Compound  Symmetry  Case  Theory  Remark  Result  measured
monoclinic ZrPtS4  No. 13  -  HSE03+SOC  doubtful: it includes the strain energy of another functional's geometry  configurational energy (P2/m ordering taken as zero) -19.98 meV/atom  -
orthorhombic V4Ni  No. 69  -  SOGGA  -  D(E) averaged from about 0.2 eV below to about 0.2 eV above EF 1.387 states/eV per atom  -
tetragonal CrCuPd6  No. 123  -  LDA  not the ground state  total magnetic moment per atom 0.28 μB per atom  -
monoclinic Ir2NiAg3  No. 12  -  r2SCAN  -  D(E) averaged from about 0.2 eV below to about 0.2 eV above EF 1.141 states/eV per atom  -
hexagonal MoNi7  No. 187  (0001) in-plane biaxial strain of -0.5%  HSE06  -  average volume per atom 10.9 Å³/atom  -
orthorhombic C2HCl5  No. 62  +2.4% uniaxial strain parallel to [001]  LDA  -  directionally averaged hole effective mass (harmonic mean) 3.907 m₀  -
tetragonal Ag2CoAl3  No. 123  -  PBEsol  -  D(E) averaged from about 0.2 eV below to about 0.2 eV above EF 0.332 states/eV per atom; DOS spin polarization near EF -22.07 %; modulus of rigidity (Hill average) 51.60 GPa; modulus of elasticity (Hill average) 136.5 GPa; elastic stiffness c11 200.8 GPa; elastic stiffness c12 91.44 GPa  -
tetragonal TaRh2Al  No. 123  -2% uniaxial strain parallel to [110]  PET-MAD-S 1.6 (machine-learned potential)  -  average volume per atom 14.4 Å³/atom  -
orthorhombic Zr6FeGa5  No. 71  -  GAM  doubtful: it includes the strain energy of another functional's geometry  formation energy from the elements -0.49 eV/atom  -
tetragonal Rb2CrCl2Br2  No. 139  AFM, alternating (001) planes  PBEsol  -  D(E) averaged from about 0.4 eV below to about 0.4 eV above EF 0.140 states/eV per atom; highest spin magnetic moment among all atomic sites 3.637 μB; E − E(FM start) -29.50 meV per Cr atom  -
monoclinic Li4Ba2SrCaBi4  No. 12  -  r2SCAN  -  formation energy from the elements -1.01 eV/atom  -
tetragonal Sr3In2O6  No. 139  -  r2SCAN  -  electron effective mass m* 0.33 m₀  -
hexagonal LuHI2  No. 194  -  ωB97X  -  calculated smallest valence-to-conduction band gap at the same k-point 8.586 eV  -
orthorhombic CrPd2  No. 63  -  r2SCAN  not the ground state  average volume per atom 15.0 Å³/atom  -
orthorhombic SrCaSe4  No. 65  -  SevenNet-l3i5 (machine-learned potential)  -  configurational energy (C2/m ordering taken as zero) -2.198 meV/atom  -
rhombohedral Mg4PdHg2  No. 166  fixed Mg4PdZn2 cell  HISS  -  calculated E_gap 0.00 eV  -
tetragonal Rb2CaF2I2  No. 139  -  DD-r2SCANH  -  calculated smallest valence-to-conduction band gap at the same k-point 6.710 eV  -
orthorhombic InGa3AsSb3  No. 38  -  PBEsol  -  bulk modulus 52 GPa  -
Nb  Im-3m  -  PBEsol  -  bulk modulus 181 GPa  bulk modulus = 170.3 GPa (bcc, polycrystal, 298 K)
rhombohedral BaCrF6  No. 166  AFM, alternating (0001) planes  PBEsol  -  average volume per atom 13.6 Å³/atom  BaCrF6 (R-3m): volume = 13.83 Å³/atom (diffraction)
tetragonal LaPt2Ge2  -  -  WC  doubtful: it includes the strain energy of another functional's geometry  formation energy from the elements -0.99 eV/atom  -
RuSn2  I4/mcm  -  HSE06  -  D(E) averaged from about 0.4 eV below to about 0.4 eV above EF 0.460 states/eV per atom; modulus of rigidity (Hill average) 74.77 GPa; modulus of elasticity (Hill average) 190.7 GPa; elastic stiffness c11 243.4 GPa; elastic stiffness c12 102.0 GPa; elastic stiffness c13 86.21 GPa  -
tetragonal CeMnFeGe2  No. 119  -  LDA  doubtful: the average over energy may be far from the value at the Fermi level itself, and can even change the other way  D(E) averaged from about 0.2 eV below to about 0.2 eV above EF 1.714 states/eV per atom; DOS spin polarization near EF -40.83 %  -
D023 MnPd3  I4/mmm  -  PBEsol+DMFT  -  largest local d moment surviving at long times in the paramagnet 4.118 μB; maximum instantaneous local moment of a d shell 4.195 μB  -
orthorhombic C2H3P  No. 36  under an applied pressure of 1.5 GPa  r2SCAN+D3(BJ)  -  average volume per atom 11.5 Å³/atom  -
trigonal Ta2W3Mo4  No. 164  -  LDA  -  D(E) averaged from about 0.2 eV below to about 0.2 eV above EF 0.446 states/eV per atom  -
monoclinic YInN2  No. 12  -  r2SCAN  -  directionally averaged hole effective mass (harmonic mean) 0.629 m₀  -
orthorhombic C8O4S2  No. 29  -  r2SCAN+D3(BJ)  -  formation energy from the elements -0.13 eV/atom  -
tetragonal InS  No. 139  under an applied pressure of 1 GPa  HSE06  -  calculated smallest valence-to-conduction band gap at the same k-point 1.853 eV  InS (Pnnm) at ambient pressure: smallest direct gap = 2.44 eV (single crystal, 300 K, optical measurements)
orthorhombic RuCo4Si5  No. 65  -  PET-OMat-S (machine-learned potential)  -  average volume per atom 11.2 Å³/atom  -
rhombohedral Sc4AuNi2Zn  No. 166  -  PBEsol  -  average volume per atom 16.9 Å³/atom  -
tetragonal Al2PSb  No. 122  -1.6% uniaxial strain parallel to [100]  HSE06  -  calculated smallest valence-to-conduction band gap at the same k-point 1.865 eV; directionally averaged hole effective mass (harmonic mean) 0.305 m₀; total energy per atom referenced to zero strain 1.474 meV/atom; axial stress under uniaxial loading (tensile positive) -1.176 GPa  -